Computed values

Q: What does SevenNet-l3i5 (machine-learned potential) give for Cl substituting for O in cubic ReO3 [Pm-3m] (1 in 24)?
A: The ΔE_sub is 2.4 eV.

Q: What does HSE06 give for ordered SnS0.5Te0.5 [Cm, #8] (remark: doubtful: the step to a band edge, which was taken from another method's bands, may not hold here)?
A: The computed VBM–CBM gap is 0.0 eV.

Q: What does r2SCAN give for a neutral Si vacancy in W2CSi [P63/mmc] (32-atom cell) (remark: doubtful: the cells may differ in a second way, such as a distortion that only some of them made, so their differences needn't come from the stated change)?
A: The electronic density of states near the Fermi level (within about 0.4 eV) is 0.410 states/eV per atom.

Task: estimate the WC result for ordered Mg0.5Zn0.5O [P4/mmm, #123] (remark: doubtful: it includes the strain energy of another functional's geometry).
Answer: formation energy referenced to the Fm-3m phases of MgO and ZnO -9.175 meV atom⁻¹

In experiments on InSb (F-43m), the formation enthalpy is -31 kJ/mol (298 K, thermochemical tables).
Q: What does LDA give for wurtzite indium antimonide [P63mc, #186] (remark: doubtful: it includes the strain energy of another functional's geometry)?
A: The ΔE_f is -0.1 eV atom⁻¹.

Q: What does LDA give for a two-dimensional structure of HfTaS2Te2 [P2/m, #10] (1-layer-thick film)?
A: The workfunction is 4.9 eV.

Task: estimate the PBE+D3(BJ) result for a two-dimensional structure of ordered GaTe0.5Se0.5 [Cm, #8] (1-layer-thick film).
Answer: ΔE_f -0.4 eV atom⁻¹

Task: estimate the PBE result for the neutral Ni vacancy (V_Ni) in C16 Zr2Ni [I4/mcm, #140] (24 atoms per supercell).
Answer: average outward displacement of the defect's nearest neighbors 0.004 Å and largest displacement magnitude among host-lattice atoms 0.072 Å

Task: estimate the PBE result for AlB2P2Sb [P3m1, #156].
Answer: V/N 17 Å³/atom

Q: What does PBEsol give for dicopper tin trisulfide(010) [Cc, #9] (17.2 Å thick film)?
A: The surface energy γ is 0.5 J m⁻².

Q: What does PET-MAD-S 1.6 (machine-learned potential) give for In2TeS [Pmn21]?
A: The bulk elastic modulus is 26 GPa.

Q: What does PBEsol+D3(BJ) give for Ge substituting for P in ZnSnP2 [P-4m2] (1 in 16)?
A: The computed E_LUMO − E_HOMO is 0.000 eV.

Q: What does rev-vdW-DF2 give for CuNbO3(100) [C2/m, #12] (10.2 Å thick film) (remark: doubtful: it includes the strain energy of another functional's geometry)?
A: The surface energy γ is 0.5 J m⁻².

Q: What does PBEsol give for SrNi2Ge2 [I4/mmm, #139] (remark: doubtful: it includes the strain energy of another functional's geometry)?
A: The ΔE_f is -0.5 eV atom⁻¹.

Q: What does RPBE give for chalcopyrite cadmium tin phosphide [I-42d, #122]?
A: The V/N is 27 Å³/atom.

Task: estimate the PBEsol result for a (0001) film of TaSi2 (about 9 Å thick, with Hf for the outermost Ta).
Answer: workfunction 3.6 eV

As measured, Au (fcc, Fm-3m) has a mean surface energy of 1.4 J/m².
Task: estimate the EAM (force field) result for fcc gold(111) (9.4 Å thick film).
Answer: surface energy γ 0.5 J m⁻²

Q: What does PBEsol give for the (110) surface of Pd [Fm-3m] (9.8 Å film)?
A: The electronic density of states near the Fermi level (within about 0.2 eV) is 2.384 states/eV per atom.

Q: What does PBEsol give for a two-dimensional structure of HfVSe4 [P2/m, #10] (number of layers: 2)?
A: The electronic density of states near the Fermi level (within about 0.2 eV) is 0.466 states/eV per atom, the spin polarization near E_F is 73.51 % and the maximum site-projected spin moment is 1.142 Bohr magnetons.

Task: estimate the PBEsol result for a neutral N interstitial (N_i) in TiTaAl6 [P4/mmm, #123] (32 atoms per supercell).
Answer: electronic density of states near the Fermi level (within about 0.4 eV) 0.292 states/eV per atom

Task: estimate the r2SCAN result for a Pb-for-In substitution (Pb_In) (next to 1 As and 3 P) in In6SbAs2P3 [P31m, #157] (5.56% Pb substitution).
Answer: cell length a 7.468 Å, c 7.077 Å, average distance from the dopant site to its 4 nearest neighbors 2.769 Å and relative change in volume per atom 1.390 %

Q: What does PBEsol give for the neutral O vacancy (V_O) (next to 2 Hf) in ordered Hf0.75Zr0.25O2 [I-42m, #121] (24-atom simulation cell, with respect to the elemental phases) (remark: doubtful: it includes the strain energy of another functional's geometry)?
A: The E_form is 6.3 eV.

Q: What does PBE give for InPbI3 [Cmcm, #63]?
A: The V/N is 43 Å³/atom.

Q: What does PBEsol give for cubic aluminum antimonide(110) (10.9 Å thick film)?
A: The mean nearest-neighbour distance is 2.652 Å, the geometric slab thickness excluding atomic radii is 9.211 Å and the shortest nearest-neighbor distance is 2.631 Å.